Calculated properties

| Formula | Space group | Case | observed | Theory | Mean atomic volume [Å3/atom] |
|---|---|---|---|---|---|
| orthorhombic Ga2 Ir1 | #71 | - | Ga2 Ir1 (Cmcm): volume 15.32 Å³/atom (diffraction) | hybrid DFT (HSE06) | 17.0 |
| cubic Cu4 In1 La1 | #216 | +1% biaxial strain in the (001) plane | - | hybrid DFT (HSE06) | 17.2 |
| La2Zn2AsSbO2 | P4mm | +1.6% biaxial strain in the (001) plane | - | AM05 | 19.9 |
| cubic Nb1 Si1 | #221 | - | - | DFT (r2SCAN) | 15.6 |
| monoclinic Ge4 Pb1 S2 Sn1 Te4 | #8 | - | - | DFT-PBEsol | 25.8 |
| monoclinic Ca1 La2 Ni2 | #10 | - | - | OFR2 | 25.9 |
| tetragonal Ba2 O5 Sc2 | #123 | at 9 GPa | - | DFT (LDA) | 14.0 |
| tetragonal As1 Cu1 N2 | #122 | - | - | DFT (r2SCAN) | 11.1 |
| cubic Eu2 Fe1 H6 | #225 | -0.5% biaxial strain in the (001) plane | - | DFT-PBEsol | 10.0 |
| rhombohedral Lu4 S1 | #166 | - | - | MS1 | 25.8 |
| Y3Sc3CuSi2 | P-62m | - | - | DFT-PBEsol | 21.8 |
| monoclinic Cl3 Hg1 Li1 | #12 | - | - | r²SCAN+D3(BJ) | 24.3 |
| cubic Ta2 Ti1 W1 | #225 | - | - | vdW-DF-cx | 16.8 |
| rhombohedral ordered MoS0.5SeTe0.5 | #160 | +1.2% biaxial strain in the (0001) plane | - | MACE-MPA-0+D3(BJ) (machine-learned potential) | 20.5 |
| NbPtMo2S8 | P-6m2 | - | - | HSE06+D3(BJ) | 17.4 |
| RhCu5 | P2/m | - | - | hybrid DFT (HSE06) | 12.3 |
| KO4Cl | I-42m | - | KO4Cl (Pnma): volume 14.80 Å³/atom (120 K, diffraction) | MS2 | 17.2 |
| rhombohedral ordered In0.4Ga0.6As0.8Sb0.2 | #160 | -1% biaxial strain in the (0001) plane | - | SG4 | 25.6 |
| monoclinic Ga2Se3 | - | - | volume 24.56 Å³/atom (diffraction) | DFT (LDA) | 23.5 |
| tetragonal Ag1 In1 | #141 | - | - | r²SCAN-L | 21.0 |
| tetragonal As2 In4 N1 Sb1 | #82 | - | - | HSEsol+SOC | 25.1 |
| tetragonal Au2 Mg1 O4 | #88 | - | - | optPBE-vdW | 12.2 |
| triclinic Mo1 Ni1 Ru1 W1 | #2 | - | - | BEEF-vdW | 14.2 |
| kesterite Ag2ZnSiS4 | - | - | - | r²SCAN+D3(BJ)-ATM | 20.5 |